{"formula": "trigonal PtBaTeO6(11-20) slab", "sg": "P312", "case": "7.9 Å thin film", "xc": "HSE06", "remark": "doubtful: the cells may differ in a second way, such as a distortion that only some of them made, so their differences needn't come from the stated change", "IP [eV]": 6.54}
{"formula": "orthorhombic intermetallic HfAu4Ga(100) slab", "sg": "Cmmm", "case": "4.9 Å thin film", "xc": "r²SCAN+SOC", "work function Φ [eV]": 4.77}
{"formula": "monoclinic potassium gold chloride (KAuCl4)", "sg": "P2_1/c", "case": "(001) face, 18.1 Å thin film", "xc": "r²SCAN-L", "computed E_gap [eV]": 1.53}
{"formula": "orthorhombic cadmium zinc sulfide (CdZn4S5)", "sg": "Imm2", "case": "(010) face, 9.6 Å thin film", "xc": "HISS", "computed E_gap [eV]": 3.67, "lab value": "CdZn4S5 (alloy, F-43m): band gap 3.25 eV (film, 190 nm, optical absorption)"}